DFT results

We ran SOGGA11 on SrYLuF8 (#12) (remark: doubtful: the cells may differ in a second way, such as a distortion that only some of them made, so their differences needn't come from the stated change) and found that its theoretical band gap is 7.58 eV.
When Sc2TiGe (Cmcm) is calculated with r2SCAN, the theoretical band gap is 0.00 eV.
We ran LDA on MoAl5 (#167) and found that its theoretical band gap is 0.00 eV.
We ran HSE06 on an ultrathin sheet of PtSeTe and found that its theoretical band gap is 0.91 eV.
When ZrTiPd2 (P4/mmm) (-1.5% biaxial strain in the (001) plane) is calculated with HSE03, the theoretical band gap is 0.00 eV.
We ran vdW-DF3-opt2 on C5H5FIN (#11) (at 3 GPa) and found that its theoretical band gap is 1.88 eV.
We ran HSE06 on CuBC4N4 (copper(I) tetracyanoborate) (#215) (+2% biaxial strain in the (110) plane) and found that its theoretical band gap is 4.73 eV.
When Ge3Si2C (#8) is calculated with optB88-vdW, the theoretical band gap is 0.00 eV.
We ran HSE06 on HfZr4Zn5 (#123) (+1.6% uniaxial strain along [100]) and found that its theoretical band gap is 0.00 eV.
We ran HSEsol on B2 tin telluride (at 2 GPa) and found that its theoretical band gap is 0.00 eV. In the lab, SnTe (Fm-3m) at ambient pressure shows a band gap of 0.2 eV.
We ran HSE06@PBE on HfSnO4 (#31) (+1% uniaxial strain along [001]) and found that its theoretical band gap is 4.10 eV.
We ran r2SCANh on In2PbS5 (P1) (on the lattice of In2SnS5) and found that its theoretical band gap is 1.80 eV.